Computed values

SCAN+rVV10 run on GeSb3 (space group R-3m, #166), using the SnSb3 cell parameters finished: computed bandgap = 0.00 eV
HSE06 run on Heusler TiRu2Al (space group Fm-3m, #225) finished: computed bandgap = 0.00 eV
DD-RSH-CAM run on C16H15 (space group P-1) finished: computed bandgap = 2.26 eV
LDA+SOC run on YbMn2Ge2 (space group I4/mmm, #139) (remark: not the ground state; 4f levels left out) finished: computed bandgap = 0.00 eV
r2SCAN+D3(BJ) run on WMo3Se8 (space group P-6m2, #187), (0001) biaxial strain, ε∥ = -3%, ε⊥ = 0 finished: computed bandgap = 1.02 eV
r2SCAN run on Ba2Si3O8 (space group C2/m, #12) finished: computed bandgap = 4.05 eV
HSE06 run on Hf3Zr2WN6 (space group P3m1) finished: computed bandgap = 0.00 eV
HSE06+D3(BJ) run on orpiment (As2S3) (space group P21/c), -1.2% uniaxial strain along [001] finished: computed bandgap = 2.74 eV [lab value: unstrained As2S3 (monoclinic, P21/c): band gap 2.6 eV]
HSE06+D3(BJ) run on Pb4H6Cl10Si4 (space group P-1), at 1.5 GPa finished: computed bandgap = 2.64 eV
optB88-vdW run on Ba2PtCu (space group R3m, #160), ε_biax = -1.5% in the (0001) plane finished: computed bandgap = 0.00 eV
WC run on Ag3PS4 (space group I-42m, #121), ε_biax = -3% in the (001) plane finished: computed bandgap = 0.90 eV [lab value: unstrained Ag3PS4 (Pmn21): optical gap 2.43 eV (at room temperature, by diffuse reflectance)]
HSEsol run on TiNiCu4Al2 (space group Pmmm, #47), (010) biaxial strain, ε∥ = +2%, ε⊥ = 0 finished: computed bandgap = 0.00 eV
BEEF-vdW run on CoSc2O (space group R-3m, #166) finished: computed bandgap = 0.00 eV
DD-r2SCANH run on C18H14N2S4 (space group P21/c, #14), ε_biax = -0.5% in the (100) plane finished: computed bandgap = 3.85 eV
HSE06+D3(BJ) run on C16H11ClO (space group P1, #1) finished: computed bandgap = 3.05 eV
HSE06 run on MnAu8Cu2 (space group C2/m, #12), ε_biax = +0.75% in the (100) plane finished: computed bandgap = 0.00 eV
r2SCAN-L run on Au5In2 (space group Cccm, #66) finished: computed bandgap = 0.00 eV
HSE06 run on CuAl5 (space group P-3m1) finished: computed bandgap = 0.00 eV
MS-B86bl run on Ca2Ni3 (space group P-3m1, #164) finished: computed bandgap = 0.00 eV
HSE06 run on Cs3Tl2GaO6 (space group C2/m), -0.75% biaxial strain in the (010) plane finished: computed bandgap = 2.39 eV
HSE06+D3 run on HgP2 (space group P63/mmc, #194), ε_biax = +1% in the (0001) plane finished: computed bandgap = 0.47 eV
r2SCAN run on SrYLuF8 (space group C2/c, #15) finished: computed bandgap = 7.45 eV
PBEsol+DMFT run on Mo3CoPt2Ni2 (space group Pmmm, #47) finished: computed bandgap = 0.00 eV
HSE06+D3 run on C8H12S4 (space group P-1), at 1 GPa finished: computed bandgap = 2.63 eV